DFT results

We ran AM05 on ordered CdTe0.75S0.25 (Cm, No. 8) and found that its electron effective mass is 0.06 m0. When Cu2YGaS4 (I-4, No. 82) is calculated with LDA, the electron effective mass is 0.27 m0. When sillimanite (Al2SiO5) (Pnma, No. 62) (+1.6% biaxial strain parallel to (100), zero out-of-plane strain) is calculated with PBEsol, the electron effective mass is 0.41 m0. We ran MACE-MPA-0 (machine-learned potential) on Ni7Si4 (P-6m2) (remark: without LO-TO splitting) and found that its top zone-centre optical mode is 399 1/cm. We ran PBE on LiAlS2 (P3m1) and found that its mean atomic volume is 20.6 A^3/atom. When fluorite-type CoSi2 ((001) biaxial strain, ε = -4.5%) is calculated with PBEsol, the mean atomic volume is 12.2 A^3/atom. Experimentally, unstrained CoSi2 (Fm-3m) has a volume of 12.87 Å³/atom (diffraction). We ran PBE+U on CdFe2TiO6 (R3, No. 146) and found that its mean atomic volume is 11.2 A^3/atom. When a sheet of Pb2SSe is calculated with PBEsol (remark: doubtful), the E_vac − E_VBM is 4.30 eV. When CdZnSi2O6 (R3) (+4.5% biaxial strain in the (0001) plane) is calculated with PBEsol (remark: doubtful), the hole effective mass (harmonic mean over directions) is 2.547 m0. When Hf2Zr3Ga (P-6m2) is calculated with rSCAN, the calculated E_gap is 0.00 eV. We ran r2SCAN+rVV10 on TlGaTi2S6 (Pmm2) and found that its calculated lowest direct bandgap is 0.698 eV. When YInGa4Al2N8 (Pm, No. 6) (+2.4% axial strain in the [100] direction) is calculated with PBE0@PBE, the calculated lowest direct bandgap is 3.216 eV. We ran MACE-MPA-0 (machine-learned potential) on ScInGa2O6 (R3) (remark: without LO-TO splitting) and found that its top zone-centre optical mode is 626 1/cm. We ran PBEsol on TiSiC2 (P3m1, No. 156) (+0.5% axial strain in the [0001] direction) and found that its strain energy Es is 0.095 meV per atom and its axial stress under uniaxial loading (tensile positive) is 0.592 GPa. When wurtzite ZnSe (P63mc, No. 186) (+3% biaxial strain parallel to (0001), zero out-of-plane strain) is calculated with PBEsol (remark: doubtful), the ε(0) is 11.0. Experimentally, unstrained ZnSe (F-43m) has a static permittivity of 9.25 (296 K, below 20 Hz, capacitance). We ran PET-OMat-S (machine-learned potential) on Pd2Ni2GeSi3 (Pm, No. 6) ((001) biaxial strain, ε = -1.5%) and found that its mean atomic volume is 13.9 A^3/atom. When In2AlPAs2 (Imm2, No. 44) is calculated with PBE, the formation energy per atom is -0.32 eV atom⁻¹. We ran PBE on a sheet of ZnIn2S4 (-2.4% biaxial strain in its plane) and found that its lowest optical-branch frequency at the BZ center (negative for an imaginary mode) is 18.72 1/cm. When PdNi3Si2 (P-3m1, No. 164) is calculated with PET-OMat-S (machine-learned potential), the mean atomic volume is 11.9 A^3/atom. When ScInN2 (R-3m) (+1.6% biaxial strain in the (0001) plane) is calculated with r²SCAN (remark: without LO-TO splitting), the top zone-centre optical mode is 581 1/cm. We ran PBE on RbLiTa2O6 (Pmm2, No. 25) (+2% axial strain in the [100] direction) and found that its electron effective mass is 0.50 m0. We ran SevenNet-0 (machine-learned potential) on K2PbSiO4 (Pmmm, No. 47) (remark: doubtful: it includes the strain energy of another functional's geometry) and found that its formation energy per atom is -1.33 eV atom⁻¹. We ran PET-OMAD-S (machine-learned potential) on Ge7Si5 (P3m1, No. 156) ((10-10) biaxial strain, ε = +1.5%) and found that its strain energy Es is 4.691 meV per atom and its mean in-plane normal stress in the tension-positive convention is 2.294 GPa. We ran PET-OMat-S (machine-learned potential) on InVCSn (P3m1, No. 156) and found that its mean atomic volume is 20.2 A^3/atom. When α-MoO3 (Pnma, No. 62) (applied [010]–[100] shear of +3.6%) is calculated with r2SCAN+rVV10, the calculated lowest direct bandgap is 2.970 eV. Experimentally, MoO3 (orthorhombic alpha-MoO3, Pnma) has a smallest direct gap of 3.2 eV (nanostructure, diffuse reflectance spectroscopy). When Nb3MoRu5Co3 (Pmm2) (+2% uniaxial strain along [001]) is calculated with MACE-MPA-0 (machine-learned potential), the mean atomic volume is 14.4 A^3/atom. We ran PBEsol on ordered Ga0.5Al0.5As (P-4m2, No. 115) ((001) biaxial strain, ε = -3%) and found that its lattice constant a is 3.895 Å, its c is 11.63 Å, its theoretical density is 4.639 g/cc, its mean distance to the closest neighbouring atom is 2.429 Å, its shortest center-to-vertex distance in the Al coordination polyhedron is 2.433 Å and its d_max from Al to its first coordination shell is 2.435 Å. We ran LDA on AuGaSeTe (P-6m2, No. 187) (lattice parameters set to InGaSeTe values) and found that its mean density of states in a window of roughly ±0.2 eV centred on EF is 0.377 states/eV per atom. We ran PBE0@PBE on ordered PbS0.25Se0.75 (Pmm2, No. 25) and found that its calculated E_gap is 1.84 eV. We ran r2SCAN0 on SnO2 (P42/nmc, No. 137) and found that its calculated E_gap is 3.51 eV. Measurements on SnO2 (P42/mnm) find a band gap of 3.6 eV (300 K, optical). When CdCrF4 (I4/mcm, No. 140) (applied [110]–[001] shear of +4.5%) is calculated with PBE, the mean distance to the closest neighbouring atom is 2.042 Å, the shortest center-to-vertex distance in the Cr coordination polyhedron is 1.964 Å and the d_max from Cr to its first coordination shell is 2.005 Å. We ran PBE on Rb2PdTe2 (Immm, No. 71) ((001) biaxial strain, ε = -1.5%) and found that its calculated E_gap is 0.56 eV.